First-principles data

Task: estimate the PET-OMat-S+D3(BJ) (machine-learned potential) result for 2H-PbI2 (P-3m1) (-1.5% biaxial strain in the (0001) plane).
Answer: volume per atom 41.1 Å^3/atom
In experiments on unstrained PbI2 (P-3m1), the volume is 41.79 Å³/atom (diffraction).

Q: What does PBEsol give for Pb7SSe3Te3 (Cm) (remark: doubtful: the gap is so narrow that the bands may be inverted)?
A: The directionally averaged hole effective mass (harmonic mean) is 0.110 m₀.

Task: estimate the PBEsol result for beta-nickel monoaluminide ((110) biaxial strain, ε = +0.8%).
Answer: lowest q = 0 optical phonon frequency ν_opt (minus sign if imaginary) 287.5 cm^-1

Q: What does rev-vdW-DF2 give for C2 Hf1 Si1 (Pmm2, orthorhombic)?
A: The enthalpy of formation is 0.39 eV per atom.

Q: What does optB88-vdW give for BeZnSe2 (P3m1)?
A: The volume per atom is 20.5 Å^3/atom.

Task: estimate the PBE result for Hf1 O4 V1 (P-42_1m, tetragonal) ((001) plane strained biaxially by +2%, remaining dimensions unchanged).
Answer: magnetic moment per atom 0.17 μB per atom

Q: What does PBEsol give for a sheet of MoO3 (-0.75% biaxial strain in its plane) (remark: doubtful)?
A: The average electron effective mass is 0.52 m₀.

Task: estimate the PBEsol result for Lu1 O3 Sc1 (P3m1, trigonal) (uniaxial strain ε = -3% along [1-100]).
Answer: volume per atom 11.6 Å^3/atom

Task: estimate the GW (G0W0 from PBEsol) result for tetragonal lead titanium oxide (P4mm, tetragonal) (uniaxial ε_[100] = +3%, ε⊥ = 0).
Answer: computed band-gap energy 3.87 eV

Task: estimate the MACE-MPA-0 (machine-learned potential) result for 2H delafossite copper indium oxide ((0001) biaxial strain, ε = -1.2%).
Answer: lowest q = 0 optical phonon frequency ν_opt (minus sign if imaginary) 32.30 cm^-1

Task: estimate the LDA result for antifluorite magnesium methanide.
Answer: Poisson's ratio (Voigt–Reuss–Hill average) 0.164, isotropic aggregate VP 9.246 km/s, speed of sound (shear waves, polycrystal) 5.863 km/s and Debye temperature from elastic constants 819.0 K

Q: What does SevenNet-0 (machine-learned potential) give for Cd2 S1 Se1 (R-3m, rhombohedral)?
A: The incompressibility is 66 GPa.

Q: What does WC give for Ge2 O6 Ti1 Zr1 (Fm-3m, cubic) (remark: doubtful)?
A: The directionally averaged hole effective mass (harmonic mean) is 1.593 m₀.

Q: What does mBJ give for BaSrTi2O6 (BST 50/50) (Amm2, orthorhombic)?
A: The average electron effective mass is 0.99 m₀.

Q: What does PBEsol give for Cd4 S2 Se1 Te1 (P3m1, trigonal)?
A: The a-axis lattice constant is 4.281 Å, the c-axis length is 14.04 Å, the mass density is 5.367 g/cc and the mean nearest-neighbour distance is 2.577 Å.

Task: estimate the r2SCAN result for Cu3 Sc1 Se3 (R-3, rhombohedral) ((0001) biaxial strain, ε = +1.5%).
Answer: ε⊥ (normal to the (0001) plane) -0.982 %

Q: What does PBE give for Co2 Sc2 Si3 V1 (Cmcm, orthorhombic)?
A: The magnetic moment per atom is 0.26 μB per atom.

Q: What does PBE give for Ag1 Cu2 Pt1 (C2/m, monoclinic)?
A: The computed band-gap energy is 0.00 eV.

Task: estimate the AM05 result for Pd2Si (dipalladium silicide) (Pnnm, orthorhombic).
Answer: average DOS within approximately ±0.4 eV of the Fermi level 0.429 states/eV per atom

Q: What does r2SCAN+D3(BJ)-ATM give for NaNdS2 (R-3m)?
A: The volume per atom is 23.8 Å^3/atom.

Q: What does PBE+D3 give for Al3 Lu1 O6 (R3, rhombohedral)?
A: The average electron effective mass is 0.38 m₀.

Task: estimate the MACE-MPA-0+D3(BJ) (machine-learned potential) result for O9 Pb3 Ti2 Zr1 (Pm, monoclinic) (remark: without LO-TO splitting).
Answer: top zone-centre optical mode 824 cm^-1

Q: What does revPBE give for chalcopyrite magnesium silicon nitride (uniaxial ε_[001] = +1%, ε⊥ = 0) (remark: doubtful: the differences between the cells may be largely numerical noise or rounding)?
A: The directionally averaged hole effective mass (harmonic mean) is 1.484 m₀.

Task: estimate the MS2 result for BaSrMn2O6 (P-6m2) (no spin).
Answer: computed band-gap energy 0.00 eV